Simulation summary

Crystal	Symmetry	Case	Functional	Atomic volume [Å³/atom]	experiment
Ba2PCl	R-3m	-	DFT (LDA)	32.7	volume = 35.15 Å³/atom (diffraction)
LiY2O3H	Immm	-	DFT-PBEsol	10.1	-
GeNbSi2C3Sn	Cm	-	DFT-PBEsol	15.1	-
CaSnF6	P312	-	DFT (LDA)	14.2	-
Sr2ZnO2Br2	C2/m	-1% isotropic strain within the (100) plane	DFT-PBEsol	21.0	-
ZnFeP2O7	P1	-	DFT-HSE06	11.5	-
MoPt5	P2/m	-	DFT-r2SCAN	15.3	-
Ru2AlP	P4/mmm	-	vdW-DF2	14.0	-
Pb2CdSnS4	Pmm2	-	PET-MAD-S 1.6 (machine-learned potential)	24.6	-
RbZn5	P6/mmm	-	rev-vdW-DF2	20.9	-
CrB-type niobium monoboride	-	-1.6% isotropic strain within the (001) plane	SevenNet-0 (machine-learned potential)	11.4	unstrained NbB (Cmcm): volume = 11.39 Å³/atom (diffraction)
wurtzite gallium(III) antimonide	-	-	DFT (LDA)	27.6	-